Computed values

PBE+D3(BJ) run on rock-salt RbH (Fm-3m) finished: volume = 26.1 Å³/atom [measured: volume = 27.50 Å³/atom (diffraction)]
rev-vdW-DF2 run on Mo3 Te8 W1 (Pmm2), uniaxial strain ε = -1% along [100] (remark: doubtful) finished: electron effective mass = 0.48 m_e
PBEsol+SOC run on Ag1 Mg1 (R-3m), -3% biaxial strain parallel to (0001) finished: computed band gap = 0.00 eV [measured: unstrained Ag1 Mg1 (Pm-3m): band gap = 0 eV (metallic, no gap)]
LDA run on stannite Cu2CdSnSe4 (I-42m), at 2 GPa finished: volume = 22.8 Å³/atom [measured: Cu2CdSnSe4 (I-42m) at ambient pressure: volume = 24.26 Å³/atom (diffraction)]
LDA run on VNbO4 (I-4m2), +1% biaxial strain in the (001) plane finished: magnetic moment = 0.30 μB/atom
PBEsol run on Fe1 K1 Se2 (C2/c) finished: formation energy = -0.70 eV/atom
MACE-MPA-0 (machine-learned potential) run on H4 V1 Zr1 (R-3m) finished: elastic constant C44 = 43.16 GPa, Poisson's ratio (Hill average) = 0.352, longitudinal speed of sound in a polycrystal = 6.358 km/s, transverse speed of sound in a polycrystal = 3.037 km/s, elastic Debye temperature = 510.0 K
Stillinger-Weber (force field) run on Cd1 Hg1 Se1 Te1 (P3m1) finished: shear modulus (Hill average) = 19.50 GPa, Young's modulus (Hill average) = 51.36 GPa, elastic constant C11 = 74.48 GPa, elastic constant C12 = 35.43 GPa, elastic constant C13 = 30.80 GPa, elastic constant C33 = 77.21 GPa
SevenNet-0 (machine-learned potential) run on Hg2 Se1 Te3 Zn2 (Pmm2) finished: bulk modulus = 41 GPa
r2SCAN run on Ag3 Cu3 Sn2 (P4mm) finished: formation energy = 0.13 eV/atom
PBE run on hexagonal close-packed Li finished: volume = 20.1 Å³/atom [measured: volume = 21.34 Å³/atom (78 K, diffraction)]
LDA run on Co4 Fe3 (R-3m) finished: lattice constant a = 2.383 Å, lattice constant c = 40.94 Å, density = 9.982 g/cm³, mean distance to the nearest neighbour = 2.372 Å, shortest distance from Fe to its first shell of neighbours = 2.364 Å, longest distance from Fe to its first shell of neighbours = 2.391 Å
HSE06 run on Pb8 S7 Se1 (P2/m), +0.75% biaxial strain parallel to (001) finished: computed smallest direct gap = 0.858 eV
PBEsol run on CuPt-ordered In2SbAs (R3m) finished: lowest optical phonon at the zone centre (negative if imaginary) = 35.76 cm⁻¹
r2SCAN run on Ge1 Pb1 (P63mc), in the SnGe lattice finished: density of states within about 0.2 eV of the Fermi level = 0.080 states/eV per atom
PBEsol run on N4 Sc1 Ti3 (Pm-3m) finished: density of states within about 0.2 eV of the Fermi level = 0.384 states/eV per atom
r2SCAN run on AuBiAsCl (R3m) finished: computed band gap = 0.80 eV
LDA run on C2 Si1 Ta1 (Pm), +2% (001) biaxial strain, out-of-plane dimension fixed finished: density of states within about 0.4 eV of the Fermi level = 0.289 states/eV per atom, mean in-plane stress, positive in tension = 9.762 GPa
PBEsol run on Hf2Ni (I4/mcm) finished: density of states within about 0.2 eV of the Fermi level = 0.952 states/eV per atom, Drude plasma energy (mean over directions) = 2.309 eV, Drude plasma energy (in the basal plane) = 2.275 eV, resistivity times mean free path, ρλ (mean over directions) = 20.04 10⁻¹⁶ Ω m², resistivity times mean free path, ρλ (in the basal plane) = 20.60 10⁻¹⁶ Ω m², resistivity times mean free path, ρλ (along c) = 19.00 10⁻¹⁶ Ω m²
HSE06@PBE run on K2 Se3 (Pnma), in the K2Te3 lattice finished: computed smallest direct gap = 1.970 eV
SevenNet-0 (machine-learned potential) run on VNb2N3 (P-6m2) finished: volume = 10.6 Å³/atom
PET-OMat-S (machine-learned potential) run on 2H-CuInO2 finished: lowest optical phonon at the zone centre (negative if imaginary) = 45.80 cm⁻¹
PBE+D3(BJ) run on S4 Sn1 V1 (P3m1) finished: volume = 19.9 Å³/atom
PBEsol run on Ga2 Ge1 Mg1 N4 (Pmm2), -1% biaxial strain parallel to (001) finished: volume = 11.5 Å³/atom
vdW-DF-C09 run on Li1 Mg2 Zn1 (Fm-3m), in the LiMg2Hg lattice finished: density of states within about 0.2 eV of the Fermi level = 0.252 states/eV per atom, mean Fermi velocity = 11.23 10⁵ m/s, shear modulus (Hill average) = 32.50 GPa, Young's modulus (Hill average) = 75.32 GPa, elastic constant C11 = 59.63 GPa, elastic constant C12 = 25.34 GPa
PBE run on Pb6 S1 Se2 Te3 (C2), +2.4% (100) biaxial strain, out-of-plane dimension fixed finished: hole mass (harmonic mean over directions) = 0.192 m_e, energy relative to the unstrained cell = 6.900 meV/atom, mean in-plane stress, positive in tension = 1.372 GPa
PBEsol run on W2S3Se, sheet, -0.5% uniaxial strain in its plane, at right angles to a shortest lattice vector finished: transverse strain in the plane = 0.099 %
PBE run on alpha-NaVO2, +3% (001) biaxial strain, out-of-plane dimension fixed (remark: not the ground state) finished: computed band gap = 0.00 eV
MACE-MPA-0 (machine-learned potential) run on Al2 Cu1 Pt1 (P4mm) finished: lowest optical phonon at the zone centre (negative if imaginary) = 95.59 cm⁻¹
optB88-vdW run on HfZr4N5 (R-3m), +3% uniaxial strain along [0001] (remark: doubtful) finished: energy relative to the unstrained cell = 10.22 meV/atom
PBEsol run on Al3 Ta1 Ti2 (Pmmm) finished: computed band gap = 0.00 eV
PBEsol run on Ge5 N8 Si1 (R-3m), -1% biaxial strain parallel to (10-10) finished: lattice constant c = 13.96 Å, density = 6.276 g/cm³, mean distance to the nearest neighbour = 1.895 Å, shortest distance from Ge to its first shell of neighbours = 1.855 Å, longest distance from Ge to its first shell of neighbours = 1.990 Å, strain normal to the (10-10) plane = 0.471 %